Zn3In2O6 (P1)
functional: an independent-particle absorption spectrum (r2SCAN, shifted to HSE06's gap)
computed energy of the absorption threshold above the fundamental gap: 0.04 eV
birefringence at 589 nm: 0.036
refractive index n (λ = 589 nm): 2.06

Ti2V4O9 (P-3c1), gap: own, wavelength: 1200, thickness: 50
functional: r2SCAN+U
computed energy of the absorption threshold above the fundamental gap: 0.00 eV
computed Kane parameter Ep for the transition across the lowest direct bandgap: 0.37 eV
refractive index n (λ = 1200 nm): 4.09
birefringence at 1200 nm: 2.375

bismuth tetratitanate (Bi2Ti4O11) (C2/m)
functional: an independent-particle absorption spectrum (r2SCAN, shifted to HSE06's gap)
computed energy of the absorption threshold above the fundamental gap: 0.65 eV
birefringence at 589 nm: 0.130
refractive index n (λ = 589 nm): 2.44

Cu2AlBSe4 (I-4), gap: own, wavelength: 589, thickness: 500
functional: r2SCAN
computed energy of the absorption threshold above the fundamental gap: 0.16 eV
computed Kane parameter Ep for the transition across the lowest direct bandgap: 2.35 eV
refractive index n (λ = 589 nm): 2.88
birefringence at 589 nm: 0.008

NdSb3Te6 (R-3m)
functional: an independent-particle absorption spectrum (r2SCAN, shifted to HSE06's gap)
remark: 4f levels left out
computed energy of the absorption threshold above the fundamental gap: 0.30 eV
birefringence at 589 nm: 0.787
refractive index n (λ = 589 nm): 5.41

KInO2 (R-3m), gap: own, wavelength: 589, thickness: 500
functional: r2SCAN
computed energy of the absorption threshold above the fundamental gap: 0.41 eV
computed Kane parameter Ep for the transition across the lowest direct bandgap: 0.00 eV
refractive index n (λ = 589 nm): 1.91
birefringence at 589 nm: 0.081

CuFeO3 (R-3), gap: HSE06, wavelength: 589, thickness: 500
functional: an independent-particle absorption spectrum (r2SCAN+U, shifted to HSE06's gap)
computed energy of the absorption threshold above the fundamental gap: 0.09 eV
refractive index n (λ = 589 nm): 4.08
birefringence at 589 nm: 0.307

Bi2MgSnO6 (R3), gap: HSE06, wavelength: 589, thickness: 500
functional: an independent-particle absorption spectrum (r2SCAN, shifted to HSE06's gap)
computed energy of the absorption threshold above the fundamental gap: 0.22 eV
refractive index n (λ = 589 nm): 2.28
birefringence at 589 nm: 0.048

La3YO6 (R-3)
functional: an independent-particle absorption spectrum (r2SCAN, shifted to HSE06's gap)
computed energy of the absorption threshold above the fundamental gap: 0.34 eV
birefringence at 589 nm: 0.009
refractive index n (λ = 589 nm): 1.96

molybdenum(IV) telluride (MoTe2) (P63/mmc)
functional: an independent-particle absorption spectrum (r2SCAN, shifted to HSE06's gap)
computed energy of the absorption threshold above the fundamental gap: 0.59 eV
birefringence at 589 nm: 0.484
refractive index n (λ = 589 nm): 5.10
observed: size of the birefringence = 1.54 (roughly, negative, for light of 1,550 nm, by spectroscopic ellipsometry, on exfoliated multilayer flakes), refractive index = 3.3 (2H, at 1550 nm, along c, spectroscopic ellipsometry)

bismuth oxyselenide (Bi2O2Se) (I4/mmm)
functional: an independent-particle absorption spectrum (r2SCAN, shifted to HSE06's gap)
computed energy of the absorption threshold above the fundamental gap: 1.07 eV
birefringence at 589 nm: 0.701
refractive index n (λ = 589 nm): 3.76

α-MnMoO4 (C2/m), gap: own, wavelength: 589, thickness: 30
functional: r2SCAN+U
computed energy of the absorption threshold above the fundamental gap: 0.13 eV
computed Kane parameter Ep for the transition across the lowest direct bandgap: 0.00 eV
refractive index n (λ = 589 nm): 2.29
birefringence at 589 nm: 0.091
observed: refractive index = 2.11 (mean index, strongly birefringent)

Ba2InSbSe5 (Cmc21)
functional: an independent-particle absorption spectrum (r2SCAN+rVV10, shifted to HSE06's gap)
computed energy of the absorption threshold above the fundamental gap: 0.73 eV
birefringence at 589 nm: 0.393
refractive index n (λ = 589 nm): 3.26

Cu2CdSnSe2S2 (C2)
functional: an independent-particle absorption spectrum (r2SCAN, shifted to HSE06's gap)
computed energy of the absorption threshold above the fundamental gap: 0.01 eV

Fe2O2(TeO3) (P21/c), gap: own, wavelength: 413, thickness: 200
functional: r2SCAN+U
computed energy of the absorption threshold above the fundamental gap: 0.13 eV
computed Kane parameter Ep for the transition across the lowest direct bandgap: 0.06 eV
refractive index n (λ = 413 nm): 2.88
birefringence at 413 nm: 0.441

Cs2NaNbSe4 (Fddd)
functional: an independent-particle absorption spectrum (r2SCAN+rVV10, shifted to HSE06's gap)
computed energy of the absorption threshold above the fundamental gap: 0.23 eV
birefringence at 589 nm: 0.017
refractive index n (λ = 589 nm): 2.25